1. Pb2TeS (Fmmm): DFT (r2SCAN) density ρ 8.174 g/cm^3, mean nearest-neighbour (NN) spacing 3.082 Å, a-axis length 7.775 Å, lattice parameter b 10.56 Å, c 11.37 Å, first-shell ⟨d⟩ at the Pb site 3.394 Å
2. antiperovskite PbCa3O (#221), uniaxial strain ε = -1% along [110]: PBEsol0 theoretical lowest direct bandgap 0.340 eV
3. Co3O4 (Fd-3m), +0.8% biaxial strain in the (111) plane: DFT-PBEsol net magnetic moment μ 0.00 μB/atom
4. orthorhombic NiTmCsTe3 (#63): DFT-PBE heat of formation -1.10 eV/atom
5. B6AsSb5 (P3m1): DFT (LDA) atomic volume 16.9 Å³ per atom
6. Pb2HfTiO6 (P4/mmm): DFT-PBEsol (remark: doubtful) atomic volume 13.1 Å³ per atom
7. orthorhombic Na2SiO3 (#36), +2.4% isotropic strain within the (010) plane: DFT-PBEsol a-axis length 10.80 Å, lattice parameter b 5.978 Å, c 4.935 Å, density ρ 2.545 g/cm^3, mean nearest-neighbour (NN) spacing 1.856 Å, shortest bond length from Si to its first coordination sphere 1.615 Å; vs measured: Na2SiO3 (Cmc21): a = 10.43, b = 6.02, c = 4.81 Å (diffraction, on the paper's own axes); unstrained Na2SiO3 (Cmc21): density 2.614 g/cm³
8. monoclinic W3ZrSi8 (#8): DFT (r2SCAN) (remark: doubtful: it includes the strain energy of another functional's geometry) heat of formation -0.06 eV/atom
9. tetragonal AlTlTe2 (#140): HSE06@PBE theoretical energy gap 1.00 eV
10. monoclinic Zn5HgTe6 (#8), -3% (100) biaxial strain, out-of-plane dimension fixed: Stillinger-Weber (force field) energy relative to the unstrained structure 20.89 meV/atom, mean biaxial stress (tension positive) -4.222 GPa
11. trigonal Sn2SSe2Te (#164): DFT-PBEsol density of states N(E) averaged over approximately E_F ± 0.4 eV 0.473 states/eV per atom
12. rhombohedral Al3YO6 (#146), uniaxial strain ε = -3.6% along [0001]: MACE-MPA-0 (machine-learned potential) (remark: without LO-TO splitting) highest-frequency Γ mode without LO–TO splitting 757 1/cm